First-principles data

Within hybrid DFT (HSE06), YCu4Zn2 (I4/mmm, no. 139) is found to have a density of electronic states g(E) within roughly 0.4 eV on either side of the Fermi level of 0.354 states/eV per atom.

the Ru2RhCoAl4(11-20) surface (R3m, no. 160) (6.2 Å thick layer) was studied in r2SCAN-L, where its density of electronic states g(E) within roughly 0.2 eV on either side of the Fermi level equals 0.745 states/eV per atom.

Within DFT-PBEsol, scandium on the yttrium site (17-fold site) in Y3Ag3Ga8 (C2/m, no. 12) (site fraction 1/6) is found to have a density of electronic states g(E) within roughly 0.4 eV on either side of the Fermi level of 0.306 states/eV per atom.

The (100) surface of LaCoAs2 (P4/nmm) (11.7 Å film) was studied in DFT-PBEsol, where its mean nearest-neighbour distance equals 2.519 Å, its extent of the slab's atomic coordinates along the surface normal equals 9.990 Å and its smallest interatomic separation equals 2.220 Å.

Gallium on the germanium site in Zr3CuAl3Ge2 (P-62m, no. 189) (site fraction 1/6) was studied in DFT (r2SCAN), where its lattice constant a equals 6.801 Å, its cell parameter along the c axis equals 3.832 Å, its average nearest-neighbor distance at the 9-coordinate dopant site equals 2.768 Å and its volume change per atom equals 0.138 %.

Within DFT (LDA), a neutral H interstitial in In4NAs2Sb (R3m) (32-atom cell) is found to have a density of electronic states g(E) within roughly 0.4 eV on either side of the Fermi level of 0.144 states/eV per atom.

Within r2SCAN+rVV10, the (100) surface of SrAgVTe3 (P21/m) (7.6 Å film) (remark: doubtful: it includes the strain energy of another functional's geometry) is found to have a surface energy γ of 0.61 J/m².

Measurements on LaGaO3 (Pnma) find a band gap of 4.4 eV. Within hybrid DFT (HSE06), orthorhombic perovskite LaGaO3 is found to have a calculated widest band gap in the vicinity of the Fermi level of 5.525 eV and a calculated HOMO-LUMO gap of 5.525 eV.